First-principles data

1. orthorhombic Ga₂CuZr₂Y (space group Cmcm): r²SCAN volume 20.1 Å³/atom
2. orthorhombic TcBr₃ (space group Pmmn): r2SCAN+rVV10 volume 27.2 Å³/atom; vs expt.: volume 26.39 Å³/atom (149 K, diffraction)
3. monoclinic InSc₂KS₄ (space group P2/m): HSEsol volume 22.1 Å³/atom
4. ScH2(BH4) (space group Ibam): r2SCAN+D4 volume 7.1 Å³/atom
5. tetragonal Ba₄Sb₂O (space group I4mm): r²SCAN volume 36.7 Å³/atom; vs expt.: Ba4Sb2O (I4/mmm): volume 33.55 Å³/atom (diffraction)
6. orthorhombic Pt₄Zr₃Si₄ (space group Immm): PBE volume 16.5 Å³/atom
7. tetragonal BiKO₂ (space group I4/mcm): r2SCAN+rVV10 volume 17.3 Å³/atom; vs expt.: BiKO2 (C2/c): volume 18.92 Å³/atom (diffraction)
8. tetragonal PtIrMn (space group I4mm): r²SCAN volume 14.2 Å³/atom
9. monoclinic Sn₃Sc₄S₁₂ (space group P2/m): r²SCAN volume 22.9 Å³/atom
10. orthorhombic TaAgRb₂Se₄ (space group Fddd): PBE volume 47.8 Å³/atom
11. rhombohedral NbTiO₃ (space group R3c): r2SCAN+U volume 11.2 Å³/atom
12. rhombohedral ScAgSe₂ (space group R3̄m): r²SCAN volume 22.0 Å³/atom
13. hexagonal CrTiGe (space group P6̄2m), no spin: PBE volume 14.4 Å³/atom
14. Sb2S3 (space group Cm): r2SCAN+rVV10 volume 26.3 Å³/atom; vs expt.: Sb2S3 (Pnma): volume 24.33 Å³/atom (225 K, diffraction)
15. galena (PbS): PBE volume 27.1 Å³/atom; vs expt.: volume 26.06 Å³/atom (250 K, diffraction)
16. tetragonal FeMnGe₄ (space group P4/nbm): r²SCAN volume 14.9 Å³/atom